DFT results

Q: What does DFT (r2SCAN) give for Cs2SiP2 [Ibam, no. 72]?
A: The atomic volume is 33 Å³/atom.
Experiment gives it a volume of 32.66 Å³/atom (diffraction).

Task: estimate the r²SCAN+U result for K4MnF6 [R-3c, no. 167].
Answer: atomic volume 17 Å³/atom

Task: estimate the r²SCAN+rVV10 result for Sr2P2S6 [P2_1/c, no. 14].
Answer: atomic volume 24 Å³/atom

Task: estimate the hybrid DFT (HSE06) result for Cu2B2TeSe3 [C2].
Answer: atomic volume 18 Å³/atom

Q: What does DFT (r2SCAN) give for rock-salt RbI?
A: The atomic volume is 51 Å³/atom.
In experiments on it, the volume is 49.47 Å³/atom (diffraction).

Q: What does DFT (r2SCAN) give for HfZn [Pm-3m, no. 221]?
A: The atomic volume is 18 Å³/atom.

Q: What does PBE0 give for GaV3O8 [Cm, no. 8]?
A: The atomic volume is 11 Å³/atom.

Task: estimate the DFT (r2SCAN) result for Li2SnS3 [C2/c, no. 15].
Answer: atomic volume 18 Å³/atom
Experiment gives it a volume of 18.06 Å³/atom (296 K, diffraction).

Q: What does hybrid DFT (HSE06) give for ordered AgGaSe0.5S1.5 [C2, no. 5]?
A: The atomic volume is 23 Å³/atom.

Task: estimate the DFT (r2SCAN) result for Al2O3 [Pbcn].
Answer: atomic volume 8 Å³/atom
In experiments on Al2O3 (R-3c), the volume is 8.50 Å³/atom (diffraction).

Task: estimate the DFT (r2SCAN) result for MgAl2Se2S2 [R-3m].
Answer: atomic volume 23 Å³/atom

Q: What does DFT (r2SCAN) give for Ti3MoGa2 [P-3m1]?
A: The atomic volume is 16 Å³/atom.

Q: What does DFT (r2SCAN) give for cubic double perovskite Rb2NaBiF6?
A: The atomic volume is 18 Å³/atom.
In experiments on it, the volume is 18.24 Å³/atom (diffraction).

Task: estimate the r²SCAN+U result for SrNi2(AsO4)2 [R-3, no. 148].
Answer: atomic volume 12 Å³/atom

Q: What does r²SCAN+U give for Bi6Fe2Ti3O18 [Cm, no. 8]?
A: The atomic volume is 13 Å³/atom.

Q: What does DFT (r2SCAN) give for skutterudite CeRu4Sb12?
A: The atomic volume is 24 Å³/atom.

Task: estimate the DFT (r2SCAN) result for Hf2BeSi [P2_1/m, no. 11].
Answer: atomic volume 16 Å³/atom

Q: What does DFT (r2SCAN) give for TaOs3 [P6_3/mmc, no. 194]?
A: The atomic volume is 15 Å³/atom.

Q: What does DFT (r2SCAN) give for cubic Laves phase ThIr2?
A: The atomic volume is 19 Å³/atom.
As measured, it has a volume of 18.60 Å³/atom (diffraction).

Task: estimate the DFT (r2SCAN) result for VFe4Co [P3m1, no. 156].
Answer: atomic volume 12 Å³/atom

Task: estimate the DFT (r2SCAN) result for Cs2LiTlF6 [Fm-3m, no. 225].
Answer: atomic volume 17 Å³/atom

Task: estimate the r²SCAN+rVV10 result for NaAg4F5 [I4/m, no. 87].
Answer: atomic volume 13 Å³/atom

Task: estimate the DFT (r2SCAN) result for Mg2Sn [P-62m].
Answer: atomic volume 24 Å³/atom
When Mg2Sn (Fm-3m) is measured, the volume is 25.80 Å³/atom (diffraction).

Task: estimate the r²SCAN+rVV10 result for Li2CuSb [F-43m, no. 216].
Answer: atomic volume 15 Å³/atom

Task: estimate the DFT (r2SCAN) result for Co3Ni [Pm-3m, no. 221].
Answer: atomic volume 11 Å³/atom

Task: estimate the r²SCAN+rVV10 result for NaAgMnTe2 [P3m1].
Answer: atomic volume 27 Å³/atom

Task: estimate the DFT (r2SCAN) result for Ba(BrO3)2·H2O [C2/c, no. 15].
Answer: atomic volume 14 Å³/atom

Q: What does DFT (r2SCAN) give for Sc2CuSi2 [C2/m, no. 12]?
A: The atomic volume is 17 Å³/atom.

Task: estimate the DFT (r2SCAN) result for HfCuGa [P6_3/mmc, no. 194].
Answer: atomic volume 16 Å³/atom

Q: What does DFT (r2SCAN) give for YNi2Ga [P6_3/mmc, no. 194]?
A: The atomic volume is 16 Å³/atom.

Q: What does r²SCAN+rVV10 give for pyrite-type ZnSe2?
A: The atomic volume is 21 Å³/atom.

Q: What does r²SCAN+rVV10 give for KCu2S3 [Cmcm, no. 63]?
A: The atomic volume is 20 Å³/atom.